First-principles data

## In3GaPAs3 in R3m, at 4 GPa
r2SCAN meta-GGA results
lattice constant a: 4.122 Å
lattice constant c: 40.70 Å
density: 5.574 g/cm³
mean distance to the nearest neighbour: 2.506 Å
mean distance from the P site to its 4 nearest neighbours: 2.479 Å

## NaGeSb in P63mc, no. 186
sX-LDA results
remark: doubtful: the gap is so narrow that the bands may be crossed or inverted
calculated band gap: 0.08 eV

## Pt3Co3MoTi in P-4m2, no. 115
DFT (PBEsol) results
density of states within about 0.2 eV of the Fermi level: 0.952 states/eV per atom
spin polarisation near the Fermi level: -41.54 %
largest spin moment on one atom: 1.363 μB

## ordered Ba0.5Sr0.5Nb2O6 in P2/m, no. 10
N12-SX results
calculated band gap: 4.33 eV
experiment: Ba0.5Sr0.5Nb2O6 (tetragonal tungsten bronze, P4bm): band gap 3.26 eV (ceramic, spectroscopic ellipsometry)

## D019 Co3W in P63/mmc, no. 194, opposite spins on successive (0001) layers
DFT (PBEsol) results
density of states within about 0.2 eV of the Fermi level: 1.009 states/eV per atom
largest spin moment on one atom: 0.000 μB
energy relative to the ferromagnetic start: 3.39 meV per Co atom

## CdPbSe2 in P63mc, no. 186, -1.5% uniaxial deformation along [11-20]
DFT (PBEsol) results
calculated smallest direct gap: 1.126 eV

## C3H3BrN2O3 in P21/m, +0.5% biaxial strain in the (001) plane
HSE06+D3 results
calculated smallest direct gap: 4.324 eV
energy relative to the unstrained cell: -0.121 meV/atom
mean in-plane stress, positive in tension: 0.088 GPa

## ordered SnSe0.5Te0.5, two-dimensional (2D) nanosheet
r2SCAN meta-GGA results
electron affinity: 3.26 eV

## Cl in Cmce, +0.75% uniaxial strain along [100]
DSH results
remark: doubtful: the step to a band edge, which was taken from another method's bands, may not hold here
calculated band gap: 6.54 eV

## WIn6O12 in R-3, no. 148, fixed Tl6WO12 cell
DFT (PBEsol) results
electron effective mass: 0.20 m_e

## InFe3 in P63/mmc, no. 194, UUD spin structure
PBEsol+SOC results
magnetic moment: 0.32 μB/atom

## Pt5Au in P-62m
DFT (PBEsol) results
density of states within about 0.2 eV of the Fermi level: 1.708 states/eV per atom
shear modulus (Hill average): 50.32 GPa
Young's modulus (Hill average): 141.8 GPa
elastic constant C11: 363.1 GPa
elastic constant C12: 240.7 GPa
elastic constant C13: 194.3 GPa